ω-Ta | PBEsol (remark: without LO-TO splitting) | highest zone-center phonon 152 cm-1
WB2 (#166) | r2SCAN (remark: without LO-TO splitting) | highest zone-center phonon 916 cm-1
Ga2Zr (#191), +3% shear strain between [0001] and [11-20] | LDA (remark: without LO-TO splitting) | highest zone-center phonon 310 cm-1
Ir4Cu3 (R3), at 20 GPa | HSE06 (remark: without LO-TO splitting) | highest zone-center phonon 259 cm-1
Bi2VSbO8 (I-4), at 5 GPa | PBEsol (remark: without LO-TO splitting) | highest zone-center phonon 783 cm-1
GaZnCa (#194) | PET-OMAD-S (machine-learned potential) (remark: without LO-TO splitting) | highest zone-center phonon 211 cm-1
Ga2AlZn3Y3La3 (#44) | MACE-MPA-0 (machine-learned potential) (remark: without LO-TO splitting) | highest zone-center phonon 195 cm-1
Ga4NAs2Sb (I-42m), at 0.5 GPa | r2SCAN (remark: without LO-TO splitting) | highest zone-center phonon 529 cm-1
Sr3AsCl3 (Pm-3m) | N12 (remark: without LO-TO splitting) | highest zone-center phonon 170 cm-1
ZnPb3S4 (#123) | PBEsol (remark: without LO-TO splitting) | highest zone-center phonon 316 cm-1
CsRbAu2O4 (Amm2), at 1 GPa | r2SCAN (remark: without LO-TO splitting) | highest zone-center phonon 610 cm-1
AgAuCl6 (#148) | PBEsol (remark: without LO-TO splitting) | highest zone-center phonon 307 cm-1
SnMgAg2Cl6 (#146) | PET-MAD-S 1.6 (machine-learned potential) (remark: without LO-TO splitting) | highest zone-center phonon 255 cm-1
GaInS3 (#36) | r2SCAN+D3(BJ) (remark: without LO-TO splitting) | highest zone-center phonon 394 cm-1
Ti2AgPdGa2 (P-6m2), at 12 GPa | MACE-MPA-0 (machine-learned potential) (remark: without LO-TO splitting) | highest zone-center phonon 259 cm-1
SiGe9 (#119) | LDA (remark: without LO-TO splitting) | highest zone-center phonon 401 cm-1
SrLa2S2F4 (I4/mmm), +1% biaxial strain in the (001) plane, other dimensions held | HSE06 (remark: without LO-TO splitting) | highest zone-center phonon 369 cm-1
CaRbSbI6 (#149), +1.5% biaxial strain in the (0001) plane | SG4 (remark: without LO-TO splitting) | highest zone-center phonon 184 cm-1
Pb3PtSr (#107), at 5 GPa | r2SCAN (remark: without LO-TO splitting) | highest zone-center phonon 169 cm-1
Rh2O3(II)-type In2O3, +3% biaxial strain in the (001) plane | PBEsol (remark: without LO-TO splitting) | highest zone-center phonon 596 cm-1 [lab value: unstrained In2O3 (cubic bixbyite, Ia-3): highest zone-centre phonon 628 cm⁻¹ (powder, 300 K, Raman scattering)]
PbCd5SSe5 (#146), on the lattice of Cd5HgSSe5 | PBEsol (remark: doubtful: a control may not isolate what it is meant to, or may not be quite as described; without LO-TO splitting) | highest zone-center phonon 274 cm-1
InScN2 (#129) | PET-OMat-S (machine-learned potential) (remark: without LO-TO splitting) | highest zone-center phonon 572 cm-1
Ti5Rh4Ru (#123) | PBEsol (remark: without LO-TO splitting) | highest zone-center phonon 295 cm-1
TiFe2Co2Au (Imm2), +2% biaxial strain in the (001) plane, other dimensions held | EAM (force field) (remark: without LO-TO splitting) | highest zone-center phonon 385 cm-1